Calculated properties

F1 H4 Na5 (space group R-3m) was studied in r²SCAN, where its directional harmonic mean hole mass ⟨1/m_h*⟩⁻¹ equals 2.319 m0.
Within HSE, MgSe (magnesium selenide) (space group P42/mnm) (remark: without LO-TO splitting) is found to have a top zone-centre optical mode of 315 1/cm.
Within PET-OMat-S+D3(BJ) (machine-learned potential), Al1 In3 N4 (space group Amm2) is found to have an orientation-averaged phonon thermal conductivity at 300 K of 66.14 W m-1 K-1 and a mean κ_lat of the monoisotopic crystal at T = 300 K of 66.76 W m-1 K-1.
Within MS-B86bl, wurtzite boron arsenide is found to have a mean atomic volume of 13.9 Å³ per atom. In experiments on BAs (F-43m), the volume is 13.63 Å³/atom (diffraction).